Compound, Space group, Functional, Calculated band gap [eV], lab value
FeAl, Pm-3m, PBE+rVV10L, 0.00, "band gap 0 eV (metallic, no gap)"